Within PET-OMat-S+D3(BJ) (machine-learned potential), Na₃TaF₈ (space group C2/c, no. 15) (-1% biaxial strain in the (100) plane) is found to have a volume of 12.3 Å³ per atom. In experiments on unstrained Na3TaF8 (C2/c), the volume is 12.28 Å³/atom (153 K, diffraction). Within HSE06 hybrid DFT, BaMgAg2V2O8 (space group P-3) (+1.6% uniaxial strain along [0001]) is found to have a lattice constant a of 5.499 Å, a lattice constant c of 7.379 Å, a density of 5.219 g/cm³, a mean distance to the nearest neighbour of 1.905 Å, a shortest distance from Ag to its first shell of neighbours of 2.339 Å and a longest distance from Ag to its first shell of neighbours of 2.469 Å. Within GFN1-xTB (tight binding), Sn4CGe3 (space group P3m1) is found to have an elastic constant C44 of 12.42 GPa, a Poisson's ratio (Hill average) of 0.442, a Vickers hardness (empirical estimate) of 1.274 GPa, a longitudinal speed of sound in a polycrystal of 3.653 km/s, a transverse speed of sound in a polycrystal of 1.177 km/s and an elastic Debye temperature of 138.3 K. Within r²SCAN+D3(BJ), GeSe2 (space group R-3m) is found to have a volume of 23.3 Å³ per atom.